First-principles data

ScNb3 (P63/mmc)
functional: HSE06
volume: 20 Å³/atom

AgAuCs<sub>4</sub>Cu<sub>2</sub> (Pmm2)
functional: HSE06
remark: doubtful: it relaxed to a cell whose proportions differ from the given one's by over 8%
volume: 44 Å³/atom

CuPt<sub>3</sub> (P4/mmm)
functional: r2SCAN
volume: 14 Å³/atom

Al<sub>2</sub>AsSb (P-4m2), ε_[110] = -0.5%, uniaxial
functional: PET-MAD-S 1.6 (machine-learned potential)
volume: 26 Å³/atom

GaInSe<sub>2</sub> (R-3m)
functional: PET-OMAD-S (machine-learned potential)
volume: 23 Å³/atom

AgLu<sub>2</sub>Pd (P4/mmm), ε_[110] = +1.5%, uniaxial
functional: r2SCAN
volume: 21 Å³/atom

In4SbPBi2 (I-4)
functional: MACE-MPA-0 (machine-learned potential)
volume: 35 Å³/atom

CuRbSe (P6<sub>3</sub>/mmc)
functional: r2SCAN
volume: 26 Å³/atom

ClH<sub>2</sub>LuS<sub>2</sub> (P2<sub>1</sub>/m)
functional: r2SCAN
volume: 18 Å³/atom

Al<sub>3</sub>Ir<sub>2</sub>NiTi<sub>3</sub> (P-62m)
functional: TM
volume: 15 Å³/atom

AsB<sub>4</sub>P<sub>2</sub>Sb (R3m)
functional: PET-MAD-S 1.6 (machine-learned potential)
volume: 14 Å³/atom

Ge<sub>2</sub>MoSi<sub>4</sub>Ti<sub>2</sub> (C222)
functional: HSE06
volume: 14 Å³/atom

AlCd<sub>3</sub>Pt<sub>4</sub> (I4/mmm)
functional: PET-OMAD-S (machine-learned potential)
volume: 16 Å³/atom

strontium zincate (P3<sub>1</sub>21)
functional: PBEsol
volume: 15 Å³/atom
measured: SrZnO2 (Pnma): volume 13.90 Å³/atom (diffraction)

anticotunnite dimagnesium germanide
functional: PET-OMAD-S (machine-learned potential)
volume: 20 Å³/atom

AlBeInSe<sub>3</sub>Te (P1), pressure: 1.5 GPa
functional: r2SCAN
volume: 25 Å³/atom